Calculated properties

Compound  Symmetry  System  Method  Remark  Result  expt.
wurtzite BP  -  -  HSE06@PBE  -  calculated maximum gap around the Fermi energy 1.763 eV; calculated E_LUMO − E_HOMO 1.763 eV  BP (F-43m): band gap 2.0 eV (298 K)
ordered Sb2S0.5Se2.5  -  neutral S antisite on the Se site (site 1 of 3) in a sheet, 20 atoms/cell  DFT (PBEsol)  -  calculated maximum gap around the Fermi energy 0.424 eV; calculated E_LUMO − E_HOMO 0.424 eV  -
ordered Hf0.25Zr0.5Ti0.25O2  Pm  -  DFT-LDA  -  calculated maximum gap around the Fermi energy 3.025 eV; calculated E_LUMO − E_HOMO 3.025 eV  -
TlBiF4  P2_1  neutral F-site vacancy (site 2 of 4), 24 atoms/cell  HSE06@PBE  -  calculated maximum gap around the Fermi energy 2.113 eV; calculated E_LUMO − E_HOMO 1.780 eV; cell spin magnetic moment 1 μB; highest spin magnetic moment among all atomic sites 0.298 μB  -
Li2ZrTeO6  R3  neutral Zr-site vacancy, 40 atoms/cell  r2SCAN meta-GGA  -  calculated maximum gap around the Fermi energy 2.245 eV; calculated E_LUMO − E_HOMO 0.000 eV  undoped Li2ZrTeO6 (R3): band gap 4.08 eV
ordered Si0.5Ge0.5  Imm2  -  PBEsol0  -  calculated maximum gap around the Fermi energy 1.545 eV; calculated E_LUMO − E_HOMO 1.545 eV  Si0.5Ge0.5 (alloy, amorphous): optical gap 1.45 eV (film, hydrogenated a-Si,Ge:H, about 50 at.% Ge, glow discharge, Tauc plot)
ordered AlP0.25As0.75  R3m  Ga substituting for Al (site 1 of 4), +3% biaxial strain in the (0001) plane (cubic {111}), 1 in 16 substituted  mBJ  doubtful  calculated maximum gap around the Fermi energy 1.857 eV  -
ordered W0.5Mo0.5O3  P4mm  F substituting for O (next to 1 W), substituted fraction x = 1/24  DFT (PBE)  -  calculated maximum gap around the Fermi energy 0.254 eV; calculated E_LUMO − E_HOMO 0.000 eV  -
CdGa2GeN4  I-4  +1.5% biaxial strain in the (001) plane  PBE0@PBE  -  calculated maximum gap around the Fermi energy 2.704 eV; calculated E_LUMO − E_HOMO 2.704 eV  -
PbSi5C6  Cm  P substituting for Si (site 3 of 5), substituted fraction x = 1/10  DFT (PBEsol)  -  calculated maximum gap around the Fermi energy 0.442 eV; calculated E_LUMO − E_HOMO 0.000 eV  -
YAlO3  R3  neutral interstitial Li, 40 atoms/cell  DFT (PBEsol)  -  calculated maximum gap around the Fermi energy 3.618 eV; calculated E_LUMO − E_HOMO 0.215 eV  -
ordered Sc0.25In0.5Al0.25N  P-42m  -  HSE06+D3(BJ)-ATM  -  calculated maximum gap around the Fermi energy 2.442 eV; calculated E_LUMO − E_HOMO 2.442 eV  -